Computed values

When beta-trigermanium tetranitride (space group P63/m, no. 176) is calculated with HSE06+D3(BJ), the calculated electronic band gap is 3.52 eV.
When TiSiC2 (space group P63mc) is calculated with LDA, the effective mass of electrons is 0.67 m_e.
We ran MACE-MPA-0 (machine-learned potential) on CoPdSi2 (space group P21, no. 4) (under biaxial strain of +1% in the (001) plane) and found that its elastic strain energy is 1.346 meV per atom and its mean in-plane stress (negative in compression) is 1.763 GPa.
When SbVC2 (space group P63mc, no. 186) is calculated with r2SCAN, the average volume per atom is 13.9 Å3/atom.
We ran LDA on ordered Ge0.5Si0.5O2 (space group Cmmm, no. 65) (under biaxial strain of +1.6% in the (001) plane) (remark: without LO-TO splitting) and found that its highest phonon wavenumber at q = 0 (without LO–TO splitting) is 869 cm⁻¹.
We ran r2SCAN on MnSe2O5 (space group C2/c, no. 15) and found that its largest local magnetic moment (spin contribution) is 4.560 Bohr magnetons.
We ran rev-vdW-DF2 on ordered Sn0.5Ge0.5Se (space group Pmn21, no. 31) (under biaxial strain of +0.8% in the (010) plane) and found that its average volume per atom is 25.6 Å3/atom.
We ran LDA on ordered Ba0.5Sr0.5Si2 (space group P2/m, no. 10) and found that its formation energy per atom is -0.49 eV atom⁻¹.
We ran PBE on Sr2ZnMoO6 (space group Fm-3m) (-3% biaxial strain in the (110) plane) and found that its elastic strain energy is 19.04 meV per atom and its mean in-plane stress (negative in compression) is -8.029 GPa.
When Cd2Zn2Se3Te (space group Pm, no. 6) is calculated with PBEsol, the formation energy per atom is -0.54 eV atom⁻¹.
We ran SevenNet-l3i5 (machine-learned potential) on Pb2ZrNbO6 (space group R3m, no. 160) and found that its bulk modulus B0 is 124 GPa.
We ran revTPSS on Li2Cr3SeO8 (space group R-3m, no. 166) (remark: doubtful) and found that its DOS near EF (about ±0.4 eV) is 0.110 states/eV per atom and its spin polarization ratio near the Fermi energy is 99.93 %.
When hexagonal WC (space group P-6m2) is calculated with PBE, the lowest q = 0 optical phonon frequency ν_opt (minus sign if imaginary) is 565.4 cm⁻¹.
We ran PBEsol on Ag5CuBi2 (space group Pm, no. 6) and found that its DOS near EF (about ±0.2 eV) is 0.325 states/eV per atom.
We ran r2SCAN on ordered Zr0.5Ti0.5N (space group P4/mmm, no. 123) (at 6 GPa) and found that its DOS near EF (about ±0.2 eV) is 0.407 states/eV per atom and its ⟨vF⟩ is 7.414 10⁵ m/s.
When Be2YNbSi2 (space group P-3m1, no. 164) is calculated with LDA (remark: doubtful: it includes the strain energy of another functional's geometry), the formation energy per atom is -0.60 eV atom⁻¹.
When RuNbO4 (space group Cmmm, no. 65) is calculated with SevenNet-0 (machine-learned potential), the bulk modulus B0 is 219 GPa.
When Zr2GeSiO8 (space group C2/m) is calculated with vdW-DF-C09, the average volume per atom is 10.8 Å3/atom.
We ran MACE-MPA-0 (machine-learned potential) on Zr4Nb2CN5 (space group P-3m1, no. 164) and found that its bulk modulus B0 is 288 GPa.
When ScAg2In (space group Fm-3m) is calculated with PBEsol (remark: without LO-TO splitting), the highest phonon wavenumber at q = 0 (without LO–TO splitting) is 201 cm⁻¹.
We ran r2SCAN on CuGaW2O8 (space group C2/c, no. 15) (under biaxial strain of +2% in the (100) plane) and found that its longest center-to-vertex distance in the W coordination polyhedron is 2.200 Å and its out-of-plane strain normal to (100) is -1.901 %.
When rocksalt sodium bromide (space group Fm-3m, no. 225) (under biaxial strain of -1.2% in the (001) plane) is calculated with PBE+D3(BJ), the εs is 5.9. In the lab, unstrained NaBr (Fm-3m) shows a static permittivity of 6.28 (tabulated).
We ran PBEsol on ScIn2AlO6 (space group R3, no. 146) and found that its Debye temperature from elastic wave velocities is 539.6 K.
When CaPbZr2O6 (space group P4/mmm, no. 123) is calculated with PBEsol, the lattice parameter a is 4.116 Å, the unit-cell parameter c is 8.242 Å, the theoretical density is 6.252 g/cm3, the average nearest-neighbor distance ⟨dNN⟩ is 2.219 Å and the shortest Pb–X distance (X any atom) is 2.911 Å.